Calculations on ZrNiGe$_2$Si$_2$ in C2 with r2SCAN+rVV10 yield a formation energy of 0.0 eV per atom.

With LDA, we obtain for Pb$_3$ZrTi$_2$O$_9$ in P4mm (remark: doubtful: it includes the strain energy of another functional's geometry) a formation energy of -2.6 eV per atom.

Calculations on ordered Sn$_{0.375}$Ge$_{0.375}$Si$_{0.25}$ in P3m1 with PBE yield a formation energy of 0.1 eV per atom.

With PBEsol, we obtain for YGaAlN3 in P3m1 a formation energy of -0.9 eV per atom.

Calculations on ordered CaCd$_{0.5}$Zn$_{0.5}$O$_2$ in Pmm2 with MACE-MPA-0 (machine-learned potential) yield a formation energy of -2.2 eV per atom.

Calculations on GeC$_3$ in P$\bar{4}$m2 with rev-vdW-DF2 yield a formation energy of 0.9 eV per atom.

With PBE, we obtain for high quartz (SiO$_2$) (remark: doubtful: it includes the strain energy of another functional's geometry) a formation energy of -2.8 eV per atom. As measured, SiO2 (P3221) has a formation enthalpy of -910.6 kJ/mol (298.15 K, CODATA key value).

With SevenNet-0 (machine-learned potential), we obtain for HfSnSe$_4$ in R$\bar{3}$m a formation energy of -0.7 eV per atom.